[PBE0@PBE] monoclinic Cd₆Se₅Te (space group Cm), +1.5% (010) biaxial strain: theoretical smallest direct gap = 1.622 eV
[PBE0@PBE] matlockite-type SrFCl (space group P4/nmm): theoretical smallest direct gap = 8.142 eV
[DFT-HSE06] Sb₂SeS₂, 2D sheet: theoretical smallest direct gap = 2.674 eV
[HSE06@PBE] WZ AlAs, -3.6% [112̄0] uniaxial strain: theoretical smallest direct gap = 2.444 eV [expt.: unstrained AlAs (cubic, F-43m): smallest direct gap 2.95 eV]
[GW (G₀W₀@PBE)] tetragonal Sr₂PbTiO₆ (space group P4mm): theoretical smallest direct gap = 1.980 eV
[GLLB-SC] hexagonal ordered Hg₀.₅Zn₀.₅S (space group P6₃mc), at p = 1.5 GPa: theoretical smallest direct gap = 1.294 eV
[DFT-PBE] tetragonal ordered Sn₀.₀₆₂₅Ge₀.₀₆₂₅Si₀.₈₇₅ (space group P4̄2m), +1.6% (001) biaxial strain: theoretical smallest direct gap = 0.260 eV
[PBE0@PBE] Ta2O5 (space group Cmmm), started as P2/m: theoretical smallest direct gap = 5.189 eV [expt.: Ta2O5 (Amm2): band gap 4.0 eV (powder, diffuse reflectance)]